Computed values

* ScAg2Ga2 (I4/mmm, #139): hybrid DFT (HSE06) calculated electronic band gap 0.0 eV
* 2H-NbS2, +1.2% (0001) biaxial strain: r2SCAN+D3(BJ) calculated electronic band gap 0.0 eV; vs expt.: unstrained NbS2 (2H, P63/mmc): band gap = 0 eV (a metal, no gap)
* AsSeCl (P3m1, #156), (0001) plane strained biaxially by +3%, remaining dimensions unchanged: revM11 calculated electronic band gap 5.8 eV
* W2PtAg (Amm2, #38): hybrid DFT (HSE06) calculated electronic band gap 0.0 eV
* Ba3SrO4 (Pm-3m, #221): ωB97X calculated electronic band gap 8.4 eV
* ZrSi5N8 (F-43m, #216): GLLB-SC calculated electronic band gap 5.7 eV
* BaSrCl2Br2 (P4mm, #99): DFT (PBEsol) calculated electronic band gap 4.2 eV
* LiCuIn2Te4 (I-42m, #121): hybrid DFT (HSE06) calculated electronic band gap 1.2 eV
* TiPt4Al (Cmmm), +3% biaxial strain in the (001) plane, other dimensions held: PBEsol+DMFT calculated electronic band gap 0.0 eV
* PdGe (P2_13, #198), at a pressure of 10 GPa: DFT (PBEsol) calculated electronic band gap 0.0 eV
* α-quartz SiO2: rSCAN calculated electronic band gap 6.5 eV; vs expt.: band gap = 9.0 eV (quartz, approximate)
* BeZn3Te3S (Cm, #8): hybrid DFT (HSE06) calculated electronic band gap 2.5 eV
* RuRh4Ti5 (P4/mmm, #123): hybrid DFT (HSE06) calculated electronic band gap 0.0 eV
* SiSn (R-3m, #166), ε = +1% along [0001], all other strain components zero: hybrid DFT (HSE06) calculated electronic band gap 0.0 eV
* B8 MgTe: WC calculated electronic band gap 0.9 eV; vs expt.: MgTe (phase not stated): band gap = 3.5 eV (approximate value)
* 2H-VTe2 (P63/mmc), on the lattice of MoTe2: HSE03 calculated electronic band gap 0.5 eV
* GaAlN2 (P-4m2, #115), -0.8% (001) biaxial strain: r2SCANh calculated electronic band gap 4.0 eV
* YScCd (I4mm, #107): HSEsol calculated electronic band gap 0.0 eV
* Nb2Ag (I4/mmm, #139): hybrid DFT (HSE06) calculated electronic band gap 0.0 eV
* sulvanite-type Cu3NbTe4: hybrid DFT (HSE06) calculated electronic band gap 1.6 eV
* Cu2ZnSiSe2Te2 (C2, #5): hybrid DFT (HSE06) calculated electronic band gap 1.4 eV
* K2ZnSiTe4 (I-42m, #121): DFT (PBEsol) calculated electronic band gap 0.8 eV
* AgInSTe (I2_12_12_1, #24): evGW0@r2SCAN calculated electronic band gap 1.0 eV
* AlN (F-43m, #216): DFT (LDA) calculated electronic band gap 3.3 eV; vs expt.: band gap = 5.34 eV (zinc blende, indirect)
* Pb2TeI2 (R-3m): optB88-vdW calculated electronic band gap 1.5 eV
* B7P2As3Sb2 (R3m, #160): PBEsol0 calculated electronic band gap 1.6 eV
* ZrFeRhGa (F-43m): HSEsol calculated electronic band gap 0.8 eV
* pyrite-type MgF2, at a pressure of 2 GPa: DFT (PBEsol) calculated electronic band gap 7.0 eV; vs expt.: MgF2 (P42/mnm) at ambient pressure: band gap = 12.4 eV (reflectance)
* Zr2CAs (P6_3/mmc, #194): DFT (LDA) calculated electronic band gap 0.0 eV
* Hg2Zn3S2Te3 (Imm2, #44): hybrid DFT (HSE06) calculated electronic band gap 0.7 eV
* Sr2CaGaN3 (P4/mmm, #123), +1.8% shear, axes [110] and [001]: SOGGA calculated electronic band gap 0.0 eV
* BaZrO3 (P6_3/mmc, #194): hybrid DFT (HSE06) calculated electronic band gap 4.7 eV; vs expt.: BaZrO3 (perovskite, Pm-3m): band gap = 5.0 eV (powder, optical spectroscopy)